RbMnGeO4 [Pna21] | PBE+U | lattice parameter a: 8.744 Å | unit-cell parameter b: 9.737 Å | lattice parameter c: 5.400 Å
SnGeS2 [R-3m, no. 166] | PET-OMAD-S (machine-learned potential) | bulk elastic modulus: 63 GPa
VNiO4 [P2/c, no. 13], under an applied pressure of 1.5 GPa | r²SCAN | lattice parameter a: 4.298 Å | unit-cell parameter b: 5.362 Å | lattice parameter c: 4.784 Å | crystallographic density Dx: 5.232 g/cm3 | average nearest-neighbour interatomic distance: 1.823 Å | minimum distance from O to its nearest neighbors: 1.779 Å
BiDy2O2 [I4/mmm, no. 139], under an applied pressure of 2.5 GPa | GGA-PBEsol | lattice parameter a: 3.807 Å | lattice parameter c: 13.12 Å | crystallographic density Dx: 9.884 g/cm3 | average nearest-neighbour interatomic distance: 2.452 Å [observed: BiDy2O2 (I4/mmm) at ambient pressure: a = 3.876 Å (powder)]
Cu2ErAs2 [P-3m1, no. 164] | MACE-MPA-0 (machine-learned potential) | lowest ω_opt(Γ) (< 0 if imaginary): 72.94 cm⁻¹
K3BrI2 [Imm2, no. 44] | HSE (remark: doubtful) | direction-averaged hole mass mh (harmonic mean): 4.772 m₀
AsFCl2 [Cm], at 1 GPa | rev-vdW-DF2 | electron band mass: 0.81 m₀
Co2Cu2Ni [P-1], P-1 order with 50% unlike pairs | GGA-PBEsol | E_f: 0.11 eV per atom